Calculated properties

| compound | space group | system | theory | remark | result | measured |
|---|---|---|---|---|---|---|
| monoclinic B6N5As | Cm, No. 8 | - | r2SCAN+D3(BJ) | - | computed band-gap energy 0.0 eV | - |
| trigonal BaCdSnH2 | P3m1, No. 156 | - | MACE-MPA-0 (machine-learned potential) | - | Hill-averaged shear modulus GH 22.03 GPa; Young's modulus E in the Hill approximation 53.93 GPa; elastic tensor component C11 80.28 GPa; elastic tensor component C12 30.99 GPa; elastic tensor component C13 20.32 GPa; elastic tensor component C33 30.18 GPa | - |
| monoclinic sodium ferrite | C2/m, No. 12 | (001) plane strained biaxially by +1% | PBE+U | - | magnetic moment 0.0 μB per atom | unstrained NaFeO2 (R-3m): saturation moment per atom 1.25 μB (in a saturating field, pulsed-field magnetization to 25 T) |
| orthorhombic AgGaSSe | I212121, No. 24 | - | SevenNet-0 (machine-learned potential) | - | volume per atom 24 A^3/atom | - |
| Ta8Nb2Ge5 | C2/m | - | DFT (PBE) | doubtful: it includes the strain energy of another functional's geometry | ΔHf 0.1 eV per atom | - |
| tetragonal molybdenum digermanide | - | (001) plane strained biaxially by -0.5% | DFT (PBEsol) | without LO-TO splitting | highest optical phonon frequency at Γ 268 1/cm | - |
| palladium | - | - | DFT (PBE) | doubtful | E − E_hcp -37.04 meV per atom | - |
| monoclinic W3Ag | P2/m, No. 10 | (010) biaxial strain, ε∥ = +3%, ε⊥ = 0 | AM05 | - | D(E) averaged from about 0.2 eV below to about 0.2 eV above EF 0.712 states/eV per atom; total energy per atom referenced to zero strain 51.28 meV per atom; avg. in-plane stress (+ = tension) 15.82 GPa | - |